formula  symmetry  system  observed  theory  remark  result
SrMgCdInSn  C2  -  -  HSE06  -  theoretical E_gap 0.00 eV
PdPb2  I4/mcm  -  volume 22.95 Å³/atom (diffraction)  r2SCAN+SOC  -  V/N 23.6 Å3/atom
TiTa2NbC4  P4/mmm  -  -  HSE06  doubtful: it includes the strain energy of another functional's geometry  formation energy -0.84 eV/atom
Na2CdBr4  Cmmm  -  -  PBEsol+D3(BJ)  -  Debye characteristic temperature from elastic data 179.1 K
RuIr  P3m1  -  -  PBEsol  -  formation energy 0.00 eV/atom
XeF2  I4/mmm  -  -  rVV10  without LO-TO splitting  highest phonon wavenumber at q = 0 (without LO–TO splitting) 451 cm⁻¹
CaPd2Al  Pmmn  -  -  PBEsol  doubtful  N(E) within ~0.2 eV of E_F 0.364 states/eV per atom
LaFBr2  P63/mmc  +1.5% axial strain in the [11-20] direction  -  rVV10  -  strain-induced change in total energy 1.268 meV/atom; tension-positive uniaxial stress 1.002 GPa
1T-CrTe2  P-3m1  -  -  rVV10+SOC  -  N(E) within ~0.2 eV of E_F 0.544 states/eV per atom; maximum spin magnetic moment on a single atom 2.745 μ_B; max. abs. orbital moment on a single atom 0.008 μ_B
ordered In0.2Ga0.8N  I-4m2  -  -  PET-OMat-S (machine-learned potential)  -  V/N 12.6 Å3/atom
TmBi2O4Br  P4/mmm  under biaxial strain of -1.5% in the (001) plane  -  r2SCAN  -  theoretical E_gap 0.00 eV
Hf2MoAg  Fm-3m  -  -  SCAN  -  N(E) within ~0.2 eV of E_F 0.679 states/eV per atom; mean carrier speed at the Fermi energy 4.635 10⁵ m/s
Y3PdAl3Si2  P-62m  -  -  LDA  -  formation energy -0.87 eV/atom
In2BiSbS6  Pmn21  under biaxial strain of +1.5% in the (100) plane  -  GW (G0W0 from HSE06)  -  theoretical direct gap E_g,dir 2.794 eV
Bi2Ti4O11  C2/m  [010] axis strained by +1%, remaining dimensions unchanged  -  r2SCAN  -  frequency of the lowest Γ-point optical mode (negative values denote imaginary frequencies) -64.20 cm⁻¹
TiP2O6F2  P-3m1  -  -  optB88-vdW  doubtful: it includes the strain energy of another functional's geometry  formation energy -2.74 eV/atom
Au2GaAlO4  Pmma  -  -  r2SCAN  -  theoretical E_gap 0.64 eV
Ti2CrH2  I4/mmm  -  -  SevenNet-l3i5 (machine-learned potential)  -  V/N 10.4 Å3/atom
SnSi2Ge3  P3m1  -  -  HISS+SOC  doubtful: so small a gap may close between the k-points  theoretical E_gap 0.08 eV
MoN  P63/mmc  external pressure of 4.5 GPa  MoN (P63mc) at ambient pressure: volume 10.01 Å³/atom (diffraction)  HSE06  -  V/N 9.7 Å3/atom
RbKNaBi  F-43m  -  -  MACE-MPA-0 (machine-learned potential)  -  G_Hill 7.35 GPa; E_Hill 19.11 GPa; single-crystal elastic constant C11 24.05 GPa; single-crystal elastic constant C12 11.83 GPa; single-crystal elastic constant C44 8.32 GPa; Poisson's ratio (Voigt–Reuss–Hill average) 0.300
Y2IrIn  P4/mmm  -  -  r2SCAN+rVV10+SOC  doubtful  mean carrier speed at the Fermi energy 3.648 10⁵ m/s
Sr2NCl  R-3m  keeping the Ba2NCl lattice  -  EV93  -  theoretical E_gap 1.96 eV
Zr4SiC2P  P-6m2  -  -  HSE06  -  theoretical E_gap 0.00 eV
Ir2Ga3  P-3m1  -  -  HSE06  -  N(E) within ~0.2 eV of E_F 0.414 states/eV per atom; G_Hill 61.21 GPa; E_Hill 165.7 GPa; single-crystal elastic constant C11 276.2 GPa; single-crystal elastic constant C12 137.4 GPa; single-crystal elastic constant C13 136.2 GPa
KNaTeBrCl5  P1  -  -  r2SCAN  -  average high-frequency dielectric constant 2.965; n_∞ (orientational average) 1.722
TaNbPd10  C2/m  -  -  PBEsol  -  formation energy -0.40 eV/atom
AgGa2Ge  P4/mmm  -  -  MS-B86bl  -  formation energy 0.09 eV/atom
LaZnGe2Si  I4mm  -  -  r2SCAN-L  -  N(E) within ~0.2 eV of E_F 0.340 states/eV per atom
Mo3AlGa2Sb3  Fmm2  -  -  PBEsol  -  bulk modulus K 155 GPa
Ag3SbO4  P-43n  -  -  AM05  -  N(E) within ~0.4 eV of E_F 0.384 states/eV per atom
NbCd3  Pm-3m  keeping the NbIr3 lattice  -  mBEEF  -  theoretical E_gap 0.00 eV